Simulation summary

With LDA, we obtain for NbNiCo4 (F-43m) (remark: doubtful: it includes the strain energy of another functional's geometry) a formation energy per atom of -0.11 eV/atom.

Calculations on RbLaS2 (R3m) with PET-MAD-S 1.6 (machine-learned potential) yield a V/N of 31.0 A^3/atom. Experimentally, RbLaS2 (R-3m) has a volume of 30.54 Å³/atom (293 K, diffraction).

Calculations on Ti2N (P-3m1) with HSE06 yield a V/N of 12.2 A^3/atom. Measurements on Ti2N (I41/amd) find a volume of 12.58 Å³/atom (diffraction).

With r²SCAN+SOC, we obtain for HfNbRuZn (I4/mmm) a formation energy per atom of -0.28 eV/atom.

Calculations on AuNbF6 (Fm-3m) with PBEsol yield an average electron effective mass of 0.80 mₑ.

Calculations on Mg2Lu3In (P-3m1) with MACE-MPA-0 (machine-learned potential) yield a V/N of 25.5 A^3/atom.

With PBEsol, we obtain for LiCuHgSnS4 (I-4) a V/N of 21.6 A^3/atom.

Calculations on ordered PtS0.5Se1.5 (Cm) (pressure: 4 GPa) with r²SCAN+D3(BJ) yield an electronic density of states near the Fermi level (within about 0.2 eV) of 0.175 states/eV per atom.

With rMS-RPBEl, we obtain for ZnPt2In (Pmm2) (-0.5% isotropic strain within the (010) plane) a V/N of 15.9 A^3/atom.

Calculations on LaInO3 (Imma) with SCAN+rVV10 yield a V/N of 14.0 A^3/atom. As measured, LaInO3 (Pnma) has a volume of 13.97 Å³/atom (295 K, diffraction).

With PBEsol, we obtain for BeHg2ZnS4 (P3m1) a single-crystal elastic constant C13 of 51.93 GPa, a single-crystal elastic constant C33 of 156.4 GPa, a single-crystal elastic constant C44 of 20.76 GPa, a VRH Poisson's ratio of 0.348, a polycrystalline longitudinal sound velocity of 4.023 km s⁻¹ and a transverse wave speed c_T in a polycrystalline solid of 1.942 km s⁻¹.

With r2SCAN, we obtain for In6GaSb2As5 (R3m) a V/N of 29.5 A^3/atom.

With SG4, we obtain for ordered K0.5Li2.5Bi (P3m1) (remark: without LO-TO splitting) a highest phonon wavenumber at q = 0 (without LO–TO splitting) of 420 cm^-1.

With LDA, we obtain for ordered BeSe0.25S0.75 (Amm2) (remark: doubtful: it includes the strain energy of another functional's geometry) a formation energy referenced to the P42/mnm phases of BeS and BeSe of 9.124 meV atom⁻¹.

Calculations on YAuO2 (R-3m) with r2SCAN yield an average electron effective mass of 0.42 mₑ.

With HSE06, we obtain for LaScSe2 (R3m) a formation energy per atom of -1.96 eV/atom.

With PET-OMat-S (machine-learned potential), we obtain for Mg3BeSTe3 (R3m) (remark: without LO-TO splitting) a highest phonon wavenumber at q = 0 (without LO–TO splitting) of 422 cm^-1.

Calculations on ZnSiN2 (R-3m) with mBJ yield a m_h* (harmonic average over directions) of 0.735 mₑ.

With LDA, we obtain for CaTlSbBr2Cl4 (C2) (remark: doubtful: it includes the strain energy of another functional's geometry) a formation energy per atom of -1.49 eV/atom.

With r²SCAN+D3(BJ), we obtain for CeOHI (R-3m) a lowest Γ-point phonon frequency excluding acoustic modes (imaginary reported as negative) of 48.31 cm^-1.

With WC, we obtain for SnMg3O4 (P-4m2) a calculated minimum direct energy gap of 0.417 eV.

Calculations on HfGeP (P4/nmm) with N12 yield a V/N of 16.4 A^3/atom.

With r²SCAN+D3(BJ), we obtain for SrCd3Ga (I4mm) a V/N of 24.5 A^3/atom.

With PBEsol, we obtain for AgTlSe2 (R-3m) a lowest Γ-point phonon frequency excluding acoustic modes (imaginary reported as negative) of 62.09 cm^-1.